DFT results

1. corundum-type In2O3 in R-3c, (0001) surface, 7.2 Å film: HSE06@PBE ionization potential 7.73 eV [experimental value: In2O3 (Ia-3): ionisation energy = 8.15 eV]
2. ilmenite-type LiNbO3 (10-11), 13.0 Å film: HSE06@PBE ionization potential 8.59 eV
3. chalcopyrite Ga2PAs (110) in I-42d, 17.7 Å film: PBE+D3(BJ) ionization potential 5.02 eV
4. Sr3Ca2O5 (010) in C2/m, 3.5 Å film: DFT (PBE) ionization potential 2.79 eV
5. CdInAlO4 in R3m, (11-20) surface, 6.6 Å film: DFT (PBEsol) ionization potential 6.14 eV
6. Mg2CdZnO4 (11-20) in P3m1, 8.3 Å film: r2SCAN meta-GGA ionization potential 5.77 eV
7. ZrGeO4 (100) in I-4m2, 5.8 Å film: DFT (PBEsol) ionization potential 6.41 eV
8. Ga2S3 (11-20) in R-3, 12.4 Å film: DFT (PBEsol) (remark: doubtful: the cells may differ in a second way, such as a distortion that only some of them made, so their differences needn't come from the stated change) ionization potential 6.09 eV
9. anatase TiO2 (110) in I4_1/amd, 6.7 Å film: HSE06 hybrid DFT ionization potential 7.51 eV [experimental value: TiO2 (anatase, I41/amd): ionisation energy = 7.3 eV (valence band maximum relative to vacuum)]
10. orthorhombic GeS, 2D slab, 1 layer: optB86b-vdW ionization potential 5.06 eV [experimental value: GeS (orthorhombic layered, Pnma): ionisation energy = 5.74 eV (XPS)]
11. SnGeN2 in Ima2, (010) surface, 7.7 Å film: DFT (PBEsol) ionization potential 4.74 eV
12. K3P (10-11) in P6_3/mmc, 8.9 Å film: PBE+D3 ionization potential 2.16 eV